Q: What does r²SCAN give for hexagonal BaMoO3 (#194)?
A: The volume is 14 Å³ per atom.

Q: What does r²SCAN give for trigonal Lu2O2Te (#164)?
A: The volume is 18 Å³ per atom.

Q: What does r²SCAN+rVV10 give for tetragonal Bi2OSe2 (#129)?
A: The volume is 24 Å³ per atom.

Q: What does revTPSS give for cubic NaAg2 (#227)?
A: The volume is 20 Å³ per atom.
When NaAg2 (Fd-3m) is measured, the volume is 20.72 Å³/atom (diffraction).